## NiPt₂Co (space group P2/m)
PBEsol results
net magnetic moment μ: 0.80 μB per atom

## full-Heusler AlFeCo₂
HSE06 results
net magnetic moment μ: 1.27 μB per atom
observed: saturation moment per atom = 1.35 μB (polycrystal, 4.2 K, SQUID magnetometry)

## PdCuP (space group F4̄3m)
r2SCAN results
formation energy: -0.24 eV/atom

## NiMg₃O₄ (space group Pm3̄m)
MACE-MPA-0+D3(BJ) (machine-learned potential) results
cell volume per atom: 9.3 Å^3/atom

## AgMgBa (space group P4/nmm)
r2SCAN results
a-axis length: 4.668 Å
c-axis lattice parameter: 8.794 Å
density: 4.671 g/cm^3
average distance from each atom to its closest neighbor: 3.099 Å
mean interatomic distance between silver and its 4 nearest neighbouring atoms: 2.886 Å

## SrN3F (space group P21/m)
r²SCAN+D3(BJ) results
lowest Γ-point phonon frequency excluding acoustic modes (imaginary reported as negative): 89.33 cm⁻¹
mean high-frequency relative permittivity: 2.773
polarization-averaged long-wavelength refractive index: 1.665

## Pt₂MgSi (space group I4/mmm), same cell size and shape as MgPt₂Ga
PBEsol results
ρλ perpendicular to the c-axis: 11.55 10⁻¹⁶ Ω m²
ρλ along the c-axis: 6.163 10⁻¹⁶ Ω m²

## AuCa₂As (space group R3m)
r2SCAN results
density: 5.173 g/cm^3
average distance from each atom to its closest neighbor: 2.970 Å
a-axis length: 4.306 Å
c-axis lattice parameter: 21.11 Å
⟨dNN⟩ (Ca site, 6-fold coordination): 3.054 Å

## carborundum (space group Imm2)
MGGAC results
computed direct band gap: 2.242 eV
observed: SiC (3C, F-43m): smallest direct gap = 6.0 eV (298 K)

## MgCdSSe (space group Pmm2), at 0.5 GPa
PET-OMAD-S (machine-learned potential) results
cell volume per atom: 25.1 Å^3/atom

## SnCa₂SiAs₄ (space group I4̄)
BEEF-vdW results
formation energy: -0.51 eV/atom

## Cu2GeTe3 (space group Imm2), +2% biaxial strain in the (010) plane, other dimensions held
PBEsol results
lowest Γ-point phonon frequency excluding acoustic modes (imaginary reported as negative): 49.52 cm⁻¹